DFT results

Al1 Ni1 (#166), +1.6% uniaxial strain along [1-100], other dimensions held | DFT-PBE | DOS near EF (about ±0.2 eV): 0.398 states/eV per atom | mean Fermi speed: 6.347 10⁵ m/s
Li7 Nb1 O6 (#146), +2% biaxial strain in the (0001) plane | DFT-PBEsol | calculated band-gap energy: 3.76 eV
Mo1 S4 W1, nanosheet, -1% biaxial strain in its plane | GLLB-SC | mh* (harmonic average over directions): 0.482 m₀
Ga1 P1 (#166) | GW (G0W0@PBE) | calculated band-gap energy: 1.28 eV; vs observed: Ga1 P1 (sphalerite, F-43m): band gap = 2.24 eV (298 K)
Au3 Cs1 Se2 (#164) | DFT-PBEsol | elastic stiffness constant C13: 11.25 GPa | elastic stiffness constant C33: 11.88 GPa | elastic stiffness constant C44: 11.45 GPa | polycrystalline Poisson's ratio ν (Hill average): 0.297 | speed of sound (longitudinal, polycrystalline): 1.627 km s⁻¹ | aggregate shear-wave velocity VS: 0.875 km s⁻¹
Be3 Cd1 O4 (#38) | DFT-PBE | atomic volume: 9.7 Å3/atom
Br1 Cr1 S1 (#59), -1.6% uniaxial strain along [001] | LDA (VWN) (remark: doubtful: the gap is so narrow that the bands may be crossed or inverted) | calculated band-gap energy: 0.05 eV; vs observed: unstrained Br1 Cr1 S1 (Pmmn): optical gap = 1.37 eV (20 K, exciton resonance from polarised reflectance)
Ga1 In3 P1 Sb3 (#25), +2.4% uniaxial strain along [001] | DFT-PBE | longest center-to-vertex distance in the In coordination polyhedron: 2.846 angstrom | avg. transverse strain εT: -0.779 %